[LAK] ordered Hf0.5Ti0.5N [No. 123], ε_biax = +1% in the (001) plane: volume = 11.1 Å³/atom
[DFT-LDA] Y3GaN4 [No. 156] (remark: doubtful: it relaxed to a cell whose proportions differ from the given one's by over 8%): volume = 15.3 Å³/atom
[DFT (PBE)] BaSr2Ti3O9 [No. 65]: volume = 12.5 Å³/atom
[PBE+D3(BJ)] Sn3S4Se2, freestanding sheet, uniaxial strain of +1.5% in the sheet plane, transverse to the shortest primitive vector, no Poisson relaxation: electron affinity = 5.20 eV
[DFT-LDA] Bi2Se [No. 164], ε_biax = +0.5% in the (0001) plane: density of states within about 0.4 eV of the Fermi level = 0.526 states/eV per atom
[GFN1-xTB (tight binding)] TiSSe, freestanding sheet: mean in-plane Young's modulus of the sheet = 40.99 N/m
[SevenNet-l3i5 (machine-learned potential)] BaPd2As2 [No. 139], input structure in space group C2/m: energy relative to the P4/mmm structure = -19.39 meV/atom
[r2SCAN meta-GGA] GeSe, freestanding sheet, biaxial in-plane strain ε = -1% (remark: doubtful): electron affinity = 3.35 eV
[DFT (PBEsol)] Ga3AlN2P2 [Cmm2], +3.6% biaxial strain in the (001) plane, other dimensions held: lowest optical phonon at the zone centre (negative if imaginary) = 106.1 cm⁻¹
[DFT-LDA] Mn2HgSn [No. 47], +4.5% (100) biaxial strain, out-of-plane dimension fixed: net magnetic moment = 0.00 μB/atom
[DFT (PBE)] FeSi-type RuSi [No. 198]: formation energy = -0.63 eV/atom; vs measured: RuSi (phase not stated): formation enthalpy -84.5 kJ/mol (298 K)
[BLYP] In4SbAs3 [P-43m] (remark: doubtful): lowest optical phonon at the zone centre (negative if imaginary) = 49.71 cm⁻¹
[PET-OMat-S (machine-learned potential)] Ta3Ti5Si8 [No. 25]: lowest optical phonon at the zone centre (negative if imaginary) = 47.33 cm⁻¹
[HSE06 hybrid DFT] HfSe2, sheet, on the lattice of HfS2: theoretical band gap = 0.64 eV
[rev-vdW-DF2] ordered GeS0.5Se0.25Te0.25 [No. 6], uniaxially strained by +2% along [100]: energy relative to the unstrained cell = 0.564 meV/atom, uniaxial stress, positive in tension = 0.373 GPa
[r2SCAN meta-GGA] Pt3NiTi2Si2 [No. 6]: density of states within about 0.2 eV of the Fermi level = 0.623 states/eV per atom
[PET-OMat-S (machine-learned potential)] cubic Laves phase ZrIr2: formation energy = -0.70 eV/atom
[WC] HgZn2S3 [P3m1] (remark: doubtful: it includes the strain energy of another functional's geometry): formation energy = -0.58 eV/atom
[DFT (PBEsol)] half-Heusler TiCoSb: static dielectric constant = 30.5
[HSE06@PBE] GeSi5C6 [No. 156]: theoretical band gap = 2.60 eV
[DFT (PBE)] Li2Fe3TeO8 [No. 186]: net magnetic moment = 0.94 μB/atom
[MACE-MPA-0 (machine-learned potential)] TaCuAl2 [I-4m2] (remark: without LO-TO splitting): highest zone-center phonon frequency = 342 cm-1
[DFT-LDA] VSnSe4 [P-3m1], +2.25% biaxial strain in the (0001) plane, other dimensions held: density of states within about 0.2 eV of the Fermi level = 0.562 states/eV per atom, spin polarisation near the Fermi level = 74.52 %, largest spin moment on one atom = 1.480 μB
[rigid-ion Morse (force field)] ilmenite MgSnO3, uniaxially strained by -0.75% along [0001]: energy relative to the unstrained cell = 0.382 meV/atom, uniaxial stress, positive in tension = -1.444 GPa
[DFT (PBE)] ordered Na0.5Li0.5Ta0.5Nb0.5O3 [No. 5], uniaxially strained by -1% along [001] (remark: doubtful): mean electron effective mass = 3.11 m_e
[WC] InP, ε_biax = -1% in the (001) plane: mean electron effective mass = 0.03 m_e; vs measured: unstrained InP (F-43m): electron mass 0.08 m_e (300 K)
[DFT-LDA] Cu2NiO3 [No. 131]: lowest optical phonon at the zone centre (negative if imaginary) = 12.19 cm⁻¹
[DFT-LDA] AuTlO2 [No. 99]: density of states within about 0.2 eV of the Fermi level = 0.713 states/eV per atom, mean Fermi velocity = 3.640 10⁵ m/s
[rigid-ion Morse (force field)] cubic perovskite SrTiO3, uniaxially strained by +1.6% along [111] (remark: without LO-TO splitting): highest zone-center phonon frequency = 695 cm-1; vs measured: unstrained SrTiO3 (cubic perovskite, Pm-3m): highest zone-centre phonon 546 cm⁻¹ (earlier experimental reports)
[GFN1-xTB (tight binding)] W3ZrSe8 [No. 25], uniaxially strained by +0.5% along [001]: volume = 20.0 Å³/atom
[revPBE+SOC] fluorite-type PtAl2: density of states within about 0.2 eV of the Fermi level = 0.395 states/eV per atom, mean Fermi velocity = 9.483 10⁵ m/s
[WC] InS, sheet, +4.5% uniaxial strain along a shortest lattice vector (remark: without LO-TO splitting): highest zone-center phonon frequency = 287 cm-1